1. K2TlAgBr5 (Cmc21): r2SCAN+rVV10 ΔE_f -1.19 eV atom⁻¹
2. AgZrF5 (Immm): GW (G₀W₀@r2SCAN) calculated energy gap 6.58 eV
3. Lu-123 (Ba2LuCu3O7): DFT (r2SCAN) electron occupation of the 5p subshell per barium atom 5.9, barycentre of the filled part of the Ba 5p band referenced to the Fermi energy -10.93 eV, electron occupation of the 5d subshell per lutetium atom 1.2, barycentre of the filled part of the Lu 5d band referenced to the Fermi energy -3.89 eV, electron occupation of the 4f subshell per lutetium atom 14, barycentre of the filled part of the Lu 4f band referenced to the Fermi energy -3.01 eV
4. ZnGeP (C2/m): DFT (r2SCAN) average Bader charge of Zn 0.50 e, average Bader charge of Ge 0.03 e, average Bader charge of P -0.53 e
5. Ti5Co3 (P4/mmm): DFT (r2SCAN) orbital-resolved DOS at E_F for Ti 3d (eV⁻¹ per Ti atom) 0.69, orbital-resolved DOS at E_F for Co 3d (eV⁻¹ per Co atom) 0.24
6. ScIrSi (Pnma): DFT (r2SCAN) DOS at the Fermi level (SOC included) 0.25 per eV per atom, cohesive energy including spin-orbit coupling 6.24 eV atom⁻¹
7. Sr2Mg3 (Fdd2): DFT (r2SCAN) interband part of Im ε(ω) at a photon energy of 0.5 eV 102, interband part of Im ε(ω) at a photon energy of 0.75 eV 48, interband part of Im ε(ω) at a photon energy of 1 eV 28, interband part of Im ε(ω) at a photon energy of 1.25 eV 17, interband part of Im ε(ω) at a photon energy of 1.5 eV 11, interband part of Im ε(ω) at a photon energy of 2 eV 5.2
8. Cs4K3LiBr8 (R-3m): r2SCAN+rVV10 energy above the convex hull 68 meV/atom, cohesive energy of the solid 3.13 eV atom⁻¹, crystallographic density D_x 3.49 g/cm³
9. Ag2PbNpBr8 (P-1): r2SCAN+rVV10 shifted to the HSE06 gap n_∞ 2.10, ε_inf 4.41, real part of the complex refractive index at 589 nm 2.26, birefringence in the long-wavelength limit 0.145, Δn at 589 nm 0.281, direct absorption edge (α = 1 μm⁻¹) 2.03 eV
10. CePdSb2 (P4/nmm): DFT (r2SCAN) electron occupation of the 5d subshell per cerium atom 2.2, barycentre of the filled part of the Ce 5d band referenced to the Fermi energy -2.56 eV, electron occupation of the 4f subshell per cerium atom 1.2, barycentre of the filled part of the Ce 4f band referenced to the Fermi energy -0.43 eV, electron occupation of the 4d subshell per palladium atom 9.3, barycentre of the filled part of the Pd 4d band referenced to the Fermi energy -3.18 eV
11. GaSbS (Cmc21): r2SCAN+rVV10 magnitude of the Sb quadrupole coupling constant 150 MHz, highest zero-field quadrupole resonance frequency of the Sb nuclei 42.2 MHz, zz component of the S electric-field-gradient tensor in its principal axis system -7.03 ×10²¹ V/m², S-site field-gradient asymmetry parameter 0.68, magnitude of the S quadrupole coupling constant 11.8 MHz, highest zero-field quadrupole resonance frequency of the S nuclei 6.33 MHz
12. BaHg2O2Cl2 (P4/mbm): DFT (r2SCAN) shear modulus μ 13.7 GPa, tensile modulus 37.5 GPa, Poisson's ratio (μ) 0.37, crystallographic density D_x 6.92 g/cm³, inverse volume compressibility 48.6 GPa, universal elastic anisotropy index 4.1
13. SrSnSe2 (Pmc21): r2SCAN+rVV10 ratio of bulk modulus to shear modulus 1.66, longitudinal wave velocity 3.60 km/s, sound velocity v_T (shear mode) 2.08 km/s, average speed of sound 2.31 km/s, Debye temperature (Θ_D) 227 K, minimum lattice contribution to the thermal conductivity 0.47 W m⁻¹ K⁻¹
14. NiPdCuSn (F-43m): DFT (r2SCAN) wavelength of the reflectance dip 420 nm, dip reflectivity R_dip 33 %
15. Mg2ZrRh4Sn (P4/mmm): DFT (r2SCAN) second-order elastic constant C11 261 GPa, second-order elastic constant C12 93.1 GPa, second-order elastic constant C13 140 GPa, second-order elastic constant C33 206 GPa, second-order elastic constant C44 85.0 GPa, second-order elastic constant C66 76.7 GPa
16. MnNiRh3 (Pnma): DFT (r2SCAN) net magnetization 0.00 Bohr magnetons per atom
17. K3TlPd3O8 (C2/m): DFT (r2SCAN) electron occupation of the 4d subshell per palladium atom 8.1, occupied Pd 4d band center relative to the valence band maximum -3.57 eV, electron occupation of the 2p subshell per oxygen atom 4.9, occupied O 2p band center relative to the valence band maximum -3.50 eV
18. Ba5SrAg3 (C2/m): DFT (r2SCAN) maximum ρλ over the transport axes 41.4 ×10⁻¹⁶ Ω m²
19. NaYTe4O10 (P42/nbc): DFT (r2SCAN) cell volume per atom 16.9 Å3/atom [measured: volume 16.82 Å³/atom (298 K, diffraction)]
20. Li2ScO2F (Pmmn): DFT (r2SCAN) splitting of the top two valence bands 0.18 eV
21. Ni2PtSi (P4/mmm): hybrid DFT (HSE06) calculated energy gap 0.00 eV
22. Fe11Ti5O24 (P1): r2SCAN+U saturation magnetisation μ_0M_s 0.56 T
23. CeIrGe (Pnma): DFT (r2SCAN) bulk elastic modulus 125 GPa
24. La4GeBi2Se (P2/m): r2SCAN+rVV10 barycentre of the filled part of the Ge 4p band referenced to the Fermi energy -1.01 eV, electron occupation of the 6s subshell per bismuth atom 1.6, barycentre of the filled part of the Bi 6s band referenced to the Fermi energy -10.23 eV, electron occupation of the 6p subshell per bismuth atom 3.7, barycentre of the filled part of the Bi 6p band referenced to the Fermi energy -1.70 eV, electron occupation of the 4p subshell per selenium atom 4.6